* Ti2HfCN2 (space group P3m1), -3% biaxial strain in the (11-20) plane: PBE volume per atom 10.1 Å^3/atom
* AlBSb₂ (space group R3m, No. 160): PET-MAD-S 1.6 (machine-learned potential) volume per atom 23.6 Å^3/atom
* ordered In₀.₅Ga₁.₅BP₃ (space group P3m1, No. 156): PBEsol volume per atom 17.9 Å^3/atom
* Pt₂Al₉ (space group P2₁/c, No. 14), (001) in-plane biaxial strain of +2.25%: PET-OMat-S (machine-learned potential) volume per atom 17.2 Å^3/atom
* Sn5Si6 (space group C2/c), at 8 GPa: PBE volume per atom 20.3 Å^3/atom
* PdNi₃Al₄ (space group P4/mmm, No. 123): rVV10 volume per atom 12.9 Å^3/atom
* HfGe₃O₈ (space group Cmmm, No. 65): PBEsol volume per atom 10.2 Å^3/atom
* B1 SrO: MACE-MPA-0 (machine-learned potential) volume per atom 17.6 Å^3/atom; vs measured: volume 14.99 Å³/atom (diffraction)
* InScGaAlSe6 (space group R3): PBE volume per atom 23.8 Å^3/atom
* CrVSe₄ (space group Imma, No. 74), at a pressure of 2 GPa: CHGNet 0.3.0 (machine-learned potential) volume per atom 19.8 Å^3/atom
* 2H-GaSb, at a pressure of 3 GPa: PBEsol volume per atom 27.1 Å^3/atom
* cubic ZnTe, (001) in-plane biaxial strain of +2.4%: PET-OMAD-S (machine-learned potential) volume per atom 28.6 Å^3/atom; vs measured: unstrained ZnTe (F-43m): volume 28.22 Å³/atom (diffraction)
* CaZrPd₄Bi₂ (space group R3̄m, No. 166), at a pressure of 2 GPa: PBEsol volume per atom 19.3 Å^3/atom
* Bi₅SbSe₄Te₅ (space group Cm, No. 8), (001) in-plane biaxial strain of -1.2%: SevenNet-l3i5+D3(BJ) (machine-learned potential) volume per atom 30.7 Å^3/atom
* Pt₄Co₂Ge₃ (space group Amm2, No. 38), (001) in-plane biaxial strain of +0.5%: MACE-MPA-0 (machine-learned potential) volume per atom 14.5 Å^3/atom
* wurtzite Si₀.₅Ge₀.₅: PW91 volume per atom 21.9 Å^3/atom
* MoP (space group P6̄m2, No. 187): LAK volume per atom 14.8 Å^3/atom; vs measured: volume 14.35 Å³/atom (diffraction)
* MgO (space group F-43m): LDA volume per atom 11.6 Å^3/atom; vs measured: MgO (Fm-3m): volume 9.34 Å³/atom (300 K, diffraction)
* ordered Ta₀.₅Nb₀.₅P (space group Pc, No. 7), (001) in-plane biaxial strain of -1%: PET-OMat-S+D3(BJ) (machine-learned potential) volume per atom 15.4 Å^3/atom
* MoGaAs (space group I4mm), -0.8% biaxial strain in the (110) plane: PET-OMAD-S (machine-learned potential) volume per atom 14.7 Å^3/atom
* ordered Hf₀.₂₅Zr₀.₂₅Ti₀.₅O₂ (space group C2/m, No. 12), uniaxial [001] strain of -0.75%: PBE volume per atom 11.7 Å^3/atom
* Ta₂NbSi₆ (space group C222, No. 21), uniaxial [010] strain of +1.2%: PET-MAD-S 1.6 (machine-learned potential) volume per atom 14.4 Å^3/atom
* HAsTe₃ (space group R3̄, No. 148): PBE+D3(BJ) volume per atom 22.7 Å^3/atom
* ordered In₀.₅Ga₀.₅Sb₀.₅As₀.₅ (space group Pmm2, No. 25): PET-MAD-S 1.6 (machine-learned potential) volume per atom 28.6 Å^3/atom
* Ti₂MoCu₃ (space group P3m1, No. 156), at a pressure of 15 GPa: EAM (force field) volume per atom 13.4 Å^3/atom
* Zn2AsBr (space group R3m), +2.25% uniaxial strain along [11-20]: PET-OMAD-S (machine-learned potential) volume per atom 25.1 Å^3/atom
* rhombohedral Sb (space group R-3m): r²SCAN volume per atom 31.5 Å^3/atom; vs measured: volume 30.20 Å³/atom (diffraction)
* ordered GaSe₀.₈₇₅S₀.₁₂₅ (space group Cm, No. 8): MACE-MPA-0+D3(BJ) (machine-learned potential) volume per atom 24.2 Å^3/atom
* demicheleite-(Br) (BiSBr): r2SCAN+rVV10 volume per atom 27.4 Å^3/atom; vs measured: volume 26.00 Å³/atom (diffraction)
* BiTaF₈ (space group Cmmm, No. 65), at a pressure of 1.5 GPa: PBE+D3(BJ) volume per atom 13.5 Å^3/atom
* In2GaAlSb4 (space group Pmm2): PET-MAD-S 1.6 (machine-learned potential) volume per atom 32.0 Å^3/atom
* Eu₃FeO (space group Pm3̄m, No. 221), (110) in-plane biaxial strain of -3%: PET-OMat-S (machine-learned potential) volume per atom 24.7 Å^3/atom